Calculations on Al2SnSe [#122] (ε_biax = +3% in the (110) plane) with TM yield a volume of 27.4 Å3/atom.
With LDA, we obtain for Cu2ZnIn2Se3S2 [#8] a volume of 21.9 Å3/atom.
With MS-PBEl, we obtain for BaFe2PAs [I4mm] (-0.75% uniaxial strain along [100]) a volume of 18.5 Å3/atom.
Calculations on TaHfMo2P4 [#25] with r2SCAN yield a volume of 15.6 Å3/atom.
Calculations on Sn3Si7 [I-4m2] (-0.5% biaxial strain in the (001) plane) with HSE06 yield a volume of 23.8 Å3/atom.
With r2SCAN, we obtain for niobium(III) nitride [#109] (ε_biax = +2.4% in the (001) plane) a volume of 11.3 Å3/atom. Experimentally, unstrained NbN (Fm-3m) has a volume of 10.50 Å³/atom (diffraction).
Calculations on TiTa2Ru [#139] with GAM yield a volume of 16.6 Å3/atom.
With rVV10, we obtain for Au2BrI [P42cm] a volume of 30.5 Å3/atom.
With HSE06, we obtain for Y3N2 [#12] a volume of 18.3 Å3/atom.
Calculations on ZrTiNbAu [P4mm] with r2SCAN yield a volume of 18.5 Å3/atom.
Calculations on magnesium metasilicate post-perovskite [#63] with r2SCAN+D3(BJ)-ATM yield a volume of 8.1 Å3/atom. When MgSiO3 (Pbca) is measured, the volume is 10.40 Å³/atom (diffraction).
Calculations on TeBr3 [Cm] (at 2 GPa) with PET-OMat-S+D3(BJ) (machine-learned potential) yield a volume of 29.8 Å3/atom.
Calculations on wurtzite boron monoarsenide ([0001] axis strained uniaxially by -3%) with WC yield a volume of 13.3 Å3/atom. Measurements on unstrained BAs (F-43m) find a volume of 13.63 Å³/atom (diffraction).
With PBEsol, we obtain for HfV2B6 [#191] a volume of 8.4 Å3/atom.
Calculations on Ba2SrZn [#35] with HISS+SOC yield a volume of 48.6 Å3/atom.
With PBEsol, we obtain for Cu2Sn3 [#164] a volume of 20.6 Å3/atom.